Simulation summary

| compound | symmetry | case | functional | remark | result | measured |
|---|---|---|---|---|---|---|
| AlNb2O8Sc | Cm, no. 8 | neutral aluminum antisite on the niobium site (Al_Nb) (5-fold site), 36-atom supercell, referenced to the pure elements | r²SCAN+D3(BJ) | doubtful: it includes the strain energy of another functional's geometry | ΔE_f 4.88 eV | - |
| Ag5Sn | Cmmm | (100) surface, 8.4 Å film | DFT (r2SCAN) | - | surface energy per unit area 0.88 J m⁻² | - |
| Co3Cu4 | R3m | (11-20) surface, 5.0 Å film | MACE-MPA-0 (machine-learned potential) | - | surface energy per unit area 1.89 J m⁻² | - |
| ZnSe | R3m | (11-20) surface, 9.9 Å film | PET-OMat-S+D3(BJ) (machine-learned potential) | - | surface energy per unit area 0.52 J m⁻² | ZnSe (F-43m): surface energy 0.6 J/m² ((110) face, fracture energy, fracture experiments) |
| B4CuLi6O10 | P1, no. 1 | neutral lithium vacancy (V_Li) (site 6 of 6), 42-atom supercell, referenced to the pure elements | DFT (PBEsol) | - | ΔE_f 2.59 eV | - |
| ordered Hf0.25Zr0.75P | P3m1, no. 156 | neutral phosphorus vacancy (V_P) (site 2 of 4), 32-atom supercell, referenced to the pure elements | hybrid DFT (HSE06) | doubtful: it includes the strain energy of another functional's geometry | ΔE_f 3.98 eV | - |
| Cs2HgF6 | Fm-3m | (110) surface, 6.4 Å film | DFT (PBEsol) | - | surface energy per unit area 0.11 J m⁻² | - |
| ordered GaP0.75As0.125Sb0.125 | Amm2, no. 38 | neutral phosphorus vacancy (V_P) (site 2 of 3), 32-atom supercell, referenced to the pure elements | hybrid DFT (HSE06) | doubtful: it includes the strain energy of another functional's geometry | ΔE_f 4.03 eV | - |
| HfMo2O8 | P-3m1 | sheet, 1 layer | rev-vdW-DF2 | - | calculated E_g (direct) 3.465 eV | - |
| MgScNi | - | (001) film, about 8 Å thick (on the ordered crystal's own axes), with Zn for the outermost Mg | MS-PBEl | - | electronic density of states near the Fermi level (within about 0.2 eV) 0.831 states/eV per atom | - |
| ordered Zr0.5Ti0.5Ag4 | C2/m, no. 12 | - | DFT (r2SCAN) | - | V/N 17.6 Å³/atom | - |
| PbTiO3 (lead(II) titanate) | P21/m, no. 11 | bismuth incorporated on the lead sublattice (Bi_Pb), substituted fraction x = 1/6 | TM | - | calculated maximum bandgap in the neighbourhood of the Fermi energy 2.037 eV; calculated E_LUMO − E_HOMO 0.443 eV | - |
| C2GaGeZr4 | P-6m2, no. 187 | neutral carbon vacancy (V_C), simulation box of 32 atoms | r²SCAN+SOC | - | electronic density of states near the Fermi level (within about 0.4 eV) 0.404 states/eV per atom | - |
| MnO (manganous oxide) | R-3m, no. 166 | neutral oxygen vacancy (V_O), (0001) biaxial strain ε = -3.6%, 28-atom cell, O-rich limit | DFT (PBEsol) | doubtful | ΔE_f 3.69 eV | - |
| Ag2Pt3 | P1, no. 1 | lead incorporated on the silver sublattice (Pb_Ag) (site 3 of 4), substituted fraction x = 1/12 | DFT (PBEsol) | - | ΔE_sub -0.21 eV | - |
| BGa4InP6 | P1, no. 1 | neutral gallium vacancy (V_Ga) (site 2 of 4), 24-atom supercell, referenced to the pure elements | DFT-LDA | doubtful: it includes the strain energy of another functional's geometry | ΔE_f 3.69 eV | - |
| Li4OBr2 | Fmmm | - | vdW-DF3-opt2 | - | V/N 14.9 Å³/atom | - |
| Sc5GeSe5 | C2/m | - | PET-OMAD-S (machine-learned potential) | - | G_H 42.45 GPa; isotropic Young's modulus in the Voigt–Reuss–Hill (VRH) scheme 104.9 GPa; polycrystalline Poisson's ratio ν (Hill average) 0.236; polycrystalline P-wave velocity 5.008 km s⁻¹; polycrystalline transverse sound velocity 2.945 km s⁻¹; θ_D from elastic constants 350.3 K | - |
| C4Ta2WZr | R3m, no. 160 | (11-20) slab, t_film = 4.7 Å | HSE03 | - | work function φ 4.02 eV | - |
| Cl2F2PdRb2 | Pmm2, no. 25 | neutral chlorine vacancy (V_Cl), 28-atom supercell, referenced to the pure elements | SevenNet-0 (machine-learned potential) | - | ΔE_f 1.50 eV | - |
| rock-salt TaC | Fm-3m | Ti substituting for Ta, 1 in 27 | DFT (r2SCAN) | - | ΔE_sub -1.14 eV | - |
| CdSbTl | - | (010) slab, about 10 Å thick, with indium in place of the outermost thallium | hybrid DFT (HSE06) | - | conduction band minimum below the vacuum level 3.82 eV | - |
| NiO | Fm-3m | - | hybrid DFT (HSE06) | not the ground state | calculated maximum bandgap in the neighbourhood of the Fermi energy 3.064 eV; calculated E_LUMO − E_HOMO 3.064 eV; max. atomic spin moment m_s 1.757 Bohr magnetons | band gap 3.6 eV (direct), ordered moment 1.77 μB (rocksalt (cubic), antiferromagnetic, for Ni) |
| La5NO2S2Se2 | C2/m, no. 12 | - | DFT (PBEsol) | - | hole conductivity effective mass (directional harmonic mean) 2.070 m_0; E_mix (ref. La5NO2S4 and La5NO2Se4, both C2/m) -3.747 meV atom⁻¹ | - |